Computed values

[rigid-ion Morse (force field)] LiCrO2 (space group Cmcm) (remark: doubtful): volume = 9.2 Å³/atom; vs experiment: LiCrO2 (R-3m): volume = 8.76 Å³/atom (diffraction)
[PET-OMat-S (machine-learned potential)] HfZrTa2V4Ge4 (space group #107): volume = 16.1 Å³/atom
[vdW-DF2] Pb2SnSSe2 (space group #164), +1% biaxial strain in the (10-10) plane: volume = 31.9 Å³/atom
[PBEsol] ordered Zr0.25Ti0.75S2 (space group #1): volume = 17.9 Å³/atom
[MACE-MPA-0 (machine-learned potential)] Ti3Ru4Cu (space group #47): volume = 14.2 Å³/atom
[HSE06] Y6InAgZn4 (space group #139): volume = 23.9 Å³/atom
[PET-OMat-S (machine-learned potential)] TiV2Mo (space group #225): volume = 14.8 Å³/atom
[PET-OMat-S (machine-learned potential)] BeZnSi2Sb4 (space group #82): volume = 26.6 Å³/atom
[OFR2] Mn2Ge (space group P63/mmc): volume = 12.4 Å³/atom
[MACE-MPA-0 (machine-learned potential)] MnCoPtNi (space group #47), +1.5% biaxial strain in the (001) plane: volume = 13.1 Å³/atom
[SCAN] LiCa4Ga3N6 (space group #229): volume = 16.0 Å³/atom
[LDA] AlSBr (space group Pmn21): volume = 24.1 Å³/atom
[SCAN+rVV10] ZrSiCSn (space group #156): volume = 19.0 Å³/atom
[BLYP] MgHgTe2 (space group P-4m2), +0.5% biaxial strain in the (001) plane: volume = 37.9 Å³/atom
[HISS] ZnCdAl4O8 (space group #12): volume = 9.9 Å³/atom
[HISS] La3BiS3 (space group #12): volume = 34.0 Å³/atom